| formula | symmetry | experimental value | theory | atomic volume [Å^3/atom] |
|---|---|---|---|---|
| LiCdBO3 | P-1 | volume 10.99 Å³/atom (diffraction) | r2SCAN meta-GGA | 10.9 |
| Mg2GeSe4 | #227 | - | HSE06 hybrid DFT | 22.8 |
| Co2Ge3O8 | C2/m | - | rigid-ion Morse (force field) | 10.6 |
| Cu4InSn2Bi | #25 | - | SG4 | 18.8 |